Measurements on GeO2 (P3221) find a volume of 13.53 Å³/atom (diffraction). According to r2SCAN meta-GGA, α-quartz GeO2 has a mean atomic volume of 14 Å^3/atom. At the PET-MAD-S 1.6+D3(BJ) (machine-learned potential) level, InGa5N6 (P31m) (+2% biaxial strain in the (10-10) plane) shows a strain energy of 10.84 meV per atom and a mean in-plane normal stress in the tension-positive convention of 7.111 GPa. At the DFT (PBEsol) level, As2Te (Cmce) (under 6 GPa) shows a mean atomic volume of 21 Å^3/atom. According to DFT-LDA, InBNP (P-6m2) (same cell size and shape as GaBNP) has a density of states within about 0.2 eV of the Fermi energy of 0.351 states/eV per atom.